DFT results

We ran MACE-MPA-0 (machine-learned potential) on Pu2O2S in P-3m1 (remark: without LO-TO splitting) and found that its highest zone-center phonon frequency is 350 cm⁻¹.
When SnGe4Se5 in Immm (-1% uniaxial strain along [001]) is calculated with PET-OMat-S (machine-learned potential), the volume is 24 Å³ per atom.
We ran PBEsol on Al4B3P7 in Imm2 (on the lattice of Al4B3As7) and found that its transverse speed of sound in a polycrystal is 5.133 km/s and its elastic Debye temperature is 632.3 K.
We ran PBEsol on MgGa2Se3Te in P1 (P1 order with 42% unlike pairs) and found that its formation energy is -0.7 eV per atom.
We ran r²SCAN-L on Na₂YScTe₄ in P2/m, monoclinic and found that its volume is 30 Å³ per atom.
We ran PBEsol+SOC on K₂BaMnV₂O₈ in P3̄m1, trigonal and found that its largest spin moment on one atom is 4.391 μB and its largest orbital moment on one atom, in size is 0.001 μB.
When Sr₂PbO₄ (strontium orthoplumbate) in I4/mmm, tetragonal is calculated with BEEF-vdW, the volume is 17 Å³ per atom. As measured, Sr2PbO4 (Pbam) has a volume of 15.47 Å³/atom (diffraction).
When Ta₂O₅ (tantalum(V) oxide) in C2/m, monoclinic (at 3 GPa) is calculated with PBEsol, the volume is 13 Å³ per atom. In experiments on Ta2O5 (Pmmm) at ambient pressure, the volume is 12.73 Å³/atom (diffraction).
When BaZrO₃ (BZO) in P2₁/m, monoclinic (on the lattice of BaTiO3) is calculated with HSE06, the computed smallest direct gap is 4.812 eV. In experiments on unstrained BaZrO3 (cubic perovskite, Pm-3m), the smallest direct gap is 4.89 eV (UV-visible transmittance).
When zinc-blende magnesium telluride (+0.5% biaxial strain in the (110) plane) is calculated with GW (G0W0@PBE), the computed smallest direct gap is 3.645 eV. In the lab, unstrained MgTe (F-43m) shows a band gap of 3.5 eV (quoted in the Experimental column of Table 1).
When CoCu in R3̄m, rhombohedral is calculated with PET-OMat-S (machine-learned potential) (remark: without LO-TO splitting), the highest zone-center phonon frequency is 270 cm⁻¹.
When GeAsSe in Pnna, orthorhombic is calculated with AK13, the computed band gap is 2.2 eV.
When Ge2CdS2Te in P-3m1 is calculated with TASK, the mean electron effective mass is 0.17 electron masses.
We ran PBEsol on Cu₂HgSnSeS₂Te in Cm, monoclinic (remark: without LO-TO splitting) and found that its highest zone-center phonon frequency is 293 cm⁻¹.
When AgNa₂Cl₃ in P3̄m1, trigonal is calculated with LDA, the bulk modulus is 41 GPa.
We ran HSE06 on Ba₂Cu₂MnO₂Se₂ in I4/mmm, tetragonal (remark: doubtful: it includes the strain energy of another functional's geometry) and found that its formation energy is -1.6 eV per atom.